Calculated properties

formula & symmetry & system & theory & remark & result & experiment \\
\hline
BiPO4 & Cmcm & (100) surface, 10.5 Å film & r²SCAN & - & electron affinity (EA) 3.95 eV & - \\
ordered Hf$_{0.5}$Zr$_{0.5}$ & P$\bar{6}$m2 & - & GGA-PBEsol & - & E$_{f}$ 0.00 eV atom⁻¹ & - \\
YCI & C2/m & sheet, 2L & LDA & - & cleaving energy 0.13 J m-2 & - \\
InAlSbAs & P3m1 & (11-20) surface, 6.6 Å film & r2SCAN+D3(BJ)-ATM & - & IP 5.33 eV & - \\
Nb2MoWS4Se4 & Pm & - & MACE-MPA-0 (machine-learned potential) & doubtful: it includes the strain energy of another functional's geometry & E$_{f}$ -0.82 eV atom⁻¹ & - \\
ilmenite-type MgGeO3 & R-3 & - & MACE-MPA-0 (machine-learned potential) & - & highest phonon frequency at q = 0 for the cell used in the calculation 661.6 cm-1 & - \\
Cd$_{6}$SSe$_{2}$Te$_{3}$ & Cm & - & PBE+D3(BJ) & - & E$_{f}$ -0.43 eV atom⁻¹ & - \\
Cu$_{2}$AgNi (010) & P2$_{1}$/m & 5.3 Å slab & r2SCAN+rVV10 & doubtful: it includes the strain energy of another functional's geometry & surface energy γ 1.80 J m-2 & - \\
Bi$_{3}$SbTe$_{6}$ & Pm & sheet, 2L & PBE+D3(BJ) & doubtful & IP 4.91 eV & - \\
neodymium oxytelluride & I4/mmm & - & GGA-PBEsol & - & density of states N(E) averaged over approximately E$_{F}$ ± 0.2 eV 2.656 states/eV per atom; spin polarization near the Fermi level 99.99 %; maximum spin magnetic moment on a single atom 2.869 Bohr magnetons & - \\
PbFCl-type CaFCl & - & cesium substituting for calcium ($\mathrm{Cs_{Ca}}$), 1 of 8 replaced & GGA-PBEsol & - & calculated largest energy gap near the Fermi level 5.635 eV; calculated occupied-unoccupied gap 0.000 eV & - \\
calcite-type gallium orthoborate & - & neutral gallium vacancy ($\mathrm{V_{Ga}}$), relative to the pure elements, supercell of 40 atoms & PET-OMat-S (machine-learned potential) & - & ΔE$_{f}$ 9.27 eV & - \\
In2Ga2AlP5 & R3m & - & PET-OMAD-S (machine-learned potential) & - & polycrystalline shear modulus in the Voigt-Reuss-Hill approximation 36.36 GPa; E$_{VRH}$ 93.45 GPa; elastic constant C$_{11}$ 126.6 GPa; elastic constant C$_{12}$ 47.74 GPa; elastic constant C$_{13}$ 40.08 GPa; elastic constant C$_{33}$ 143.6 GPa & - \\
WNb (010) & Cmmm & 15.9 Å slab & r²SCAN & - & work function φ 4.64 eV & - \\
NiGa2Se4 & I-42m & (101) surface, 4.9 Å film & GGA-PBE & - & IP 5.28 eV & - \\
ordered Al$_{1.5}$Ga$_{0.5}$O$_{3}$ & Cm & nitrogen substituting for oxygen ($\mathrm{N_{O}}$) (site 3 of 6), 1 of 24 replaced & LAK & - & total spin moment m$_{s}$ of the cell 1 Bohr magnetons; maximum spin magnetic moment on a single atom 0.523 Bohr magnetons & - \\
stishovite (silicon(IV) oxide) & P4$_{2}$/mnm & (110) face, 5.9 Å slab & LDA & - & surface energy γ 1.37 J m-2 & SiO2 (amorphous): mean surface energy = 0.259 J/m² (296 K, surface enthalpy, dried precipitated silica gel, heat of solution calorimetry) \\
orthorhombic zinc monoantimonide & - & - & GGA-PBE & - & cell volume per atom 25.2 Å³/atom & volume = 24.41 Å³/atom (diffraction) \\
rutile germanium(IV) oxide (001) & - & 5.8 Å slab & r²SCAN & - & IP 8.51 eV & - \\
scheelite hafnium germanate (001) & - & 7.8 Å slab & SevenNet-0 (machine-learned potential) & - & surface energy γ 0.91 J m-2 & - \\
HgCdSTe & R3m & (11-20) surface, 8.7 Å film & PET-MAD-S 1.6+D3(BJ) (machine-learned potential) & - & surface energy γ 0.32 J m-2 & - \\
Mg2Li3NiIn2 & P-4m2 & - & GGA-PBEsol & - & cell volume per atom 16.7 Å³/atom & - \\
Hg2SeTe & Pmc21 & (110) surface, 7.7 Å film & r2SCAN+D3(BJ) & doubtful: it includes the strain energy of another functional's geometry & surface energy γ 0.22 J m-2 & - \\
ZrSnGe$_{2}$Si$_{2}$N$_{8}$ & Pm & - & GGA-PBE & - & lattice parameter a 8.266 Å; lattice parameter b 3.149 Å; lattice parameter c 8.304 Å & - \\
FeMnSb & P$\bar{6}$2m & - & r²SCAN & - & density of states N(E) averaged over approximately E$_{F}$ ± 0.4 eV 0.708 states/eV per atom; spin polarization near the Fermi level -31.07 %; maximum spin magnetic moment on a single atom 3.683 Bohr magnetons & - \\
rutile tin(IV) oxide (110) & - & 13.5 Å slab & TPSS & - & IP 7.53 eV & SnO2 (rutile, P42/mnm): ionisation energy = 8.5 eV \\
ordered In$_{0.5}$Ga$_{0.5}$P$_{0.5}$Sb$_{0.5}$ & R3m & neutral gallium vacancy ($\mathrm{V_{Ga}}$), biaxially strained by -0.75% in the (0001) plane (ordered-cell indices), supercell of 28 atoms & PBE+D3(BJ) & doubtful & total spin moment m$_{s}$ of the cell 0.259 Bohr magnetons; maximum spin magnetic moment on a single atom 0.037 Bohr magnetons & - \\
iron monoboride (001) & Cmcm & 5.9 Å slab & LDA & - & work function φ 5.33 eV & FeB (Pnma): work function = 3.6 eV \\
ordered Sn$_{0.125}$Ge$_{0.25}$Si$_{0.625}$ & Pm & - & r²SCAN & - & cell volume per atom 22.4 Å³/atom & - \\
Pt$_{3}$Zr$_{2}$S$_{3}$Se$_{7}$ & P3m1 & - & r2SCAN+D3(BJ) & - & E$_{f}$ -0.93 eV atom⁻¹ & - \\
InCu$_{2}$LaO$_{4}$ & C2/m & - & r²SCAN & - & wavenumber of the lowest-lying optical phonon at the Brillouin zone centre (negative if imaginary) 70.55 cm-1 & - \\
SnSi & F-43m & - & SCAN & - & compression modulus 64 GPa & - \\